Calculated properties

formula & symmetry & system & theory & result & measured \\
\hline
monoclinic ordered BiSbSe1.5Te1.5 & Cm, no. 8 & - & HSE06@PBE & theoretical energy band gap 0.45 eV & - \\
zinc-blende Si0.5Ge0.5 & - & - & PBEsol & longitudinal wave velocity of the polycrystalline aggregate 6.327 km/s; transverse sound velocity vt of the polycrystalline aggregate 3.815 km/s; Debye temperature from elastic constants 453.6 K & - \\
orthorhombic yttrium niobate & Cmmm, no. 65 & under an applied pressure of 7.5 GPa & LDA & theoretical energy band gap 2.29 eV & YNbO4 (C2/c) at ambient pressure: band gap 4.1 eV (powder, absorption edge and luminescence excitation) \\
hexagonal EuYRu4Al6 & P6/mmm, no. 191 & [1-100], [0001] shear strain component = +1.5% & PBEsol & mean nearest-neighbor separation 2.627 Å; minimum first-shell coordination distance d_min of Eu 3.131 Å; longest center-to-vertex distance in the Eu coordination polyhedron 3.393 Å & - \\
tetragonal Li2GeWO6 & P4/m, no. 83 & at the lattice parameters of Li2PbWO6 & HSE06 & theoretical energy band gap 2.16 eV & - \\
trigonal MgZn5S3Se3 & P3m1, no. 156 & - & PET-MAD-S 1.6 (machine-learned potential) & lowest q = 0 optical phonon frequency ν_opt (minus sign if imaginary) 33.26 cm-1 & - \\
SnSSe & - & two-dimensional crystal, ΔL/L0 = +1.5% along the in-plane direction orthogonal to a shortest lattice vector, other dimensions clamped & PBE & theoretical energy band gap 0.95 eV & - \\
orthorhombic ordered CdBeS1.5Se0.5 & Pmm2, no. 25 & - & PET-MAD-S 1.6+D3(BJ) (machine-learned potential) & enthalpy of formation -0.93 eV/atom & - \\